First-principles data

Ca(OH)Cl [P63mc]
functional: vdW-DF-cx
magnetic moment: 0.00 μB per atom

RbAgHgTe2 [No. 10]
functional: HSEsol
theoretical band-gap energy: 0.74 eV

BaHgSe2 [No. 62]
functional: r²SCAN+rVV10
theoretical smallest direct gap: 1.14 eV
measured: BaHgSe2 (Pmc21): band gap = 1.56 eV (optical diffuse reflectance spectroscopy)

SrI2 [No. 225]
functional: r²SCAN
shear modulus: 8 GPa
Young's modulus: 20 GPa

PbBi2Se4 [No. 166]
functional: HSE06+D3
volume per atom: 27.1 Å3/atom

Tl2Sn(BO3)2 [No. 166]
functional: HSE
formation enthalpy: -1.78 eV/atom

MnWBr5 [C2221]
functional: r²SCAN+U+rVV10
volume per atom: 29.9 Å3/atom

Al2SiO2N2 [No. 11]
functional: r²SCAN
D_calc: 3.05 g/cc
atomisation energy per atom: 6.12 eV/atom
measured: Al2SiO2N2 (phase not stated): density = 3.1 g/cm³

Rb2LiNdH5 [P4/nmm]
functional: GGA-PBE
remark: 4f moments left out
magnetic moment: 0.00 μB per atom

CsBi2CuS4 [No. 36]
functional: GGA-PBE
D_calc: 5.59 g/cc
energy relative to competing phases: 23 meV atom⁻¹
atomisation energy per atom: 3.25 eV/atom

NiVO4 [C2/c]
functional: r²SCAN+U
volume per atom: 11.2 Å3/atom

Sc2Pb [No. 194]
functional: a learned potential, on a structure that the potential relaxed and DFT didn't
mean atomic volume of the structure optimised with a machine-learned potential and not with DFT: 22.90 Å3/atom
energy of formation ΔEf from a machine-learned interatomic potential at the geometry optimized with that potential rather than DFT: -0.425 eV/atom
machine-learned force field energy above the hull of competing phases (MLFF-optimised geometry, not optimised by DFT): 95 meV atom⁻¹

ScOBr [No. 59]
functional: r²SCAN+D4
magnetic moment: 0.00 μB per atom

LaAs5 [P21/m]
functional: r²SCAN
formation enthalpy: -0.59 eV/atom

CrNbO4 [No. 30]
functional: GGA-PBE
formation enthalpy: -2.35 eV/atom

Na3LaMg6As6 [No. 148]
functional: r²SCAN
formation enthalpy: -0.90 eV/atom